Calculated properties

As measured, GdAs (Fm-3m) has a = 5.854 Å. We ran DFT-PBE on B1 gadolinium arsenide and found that its cell length a is 5.899 Å.
Experiment gives SnO2 (P42/mnm) a highest zone-centre phonon of 781 cm⁻¹ (Raman). We ran r2SCANh on rutile SnO2 in P42/mnm (remark: without LO-TO splitting) and found that its maximum zone-center phonon frequency (no LO-TO splitting) is 783 cm⁻¹.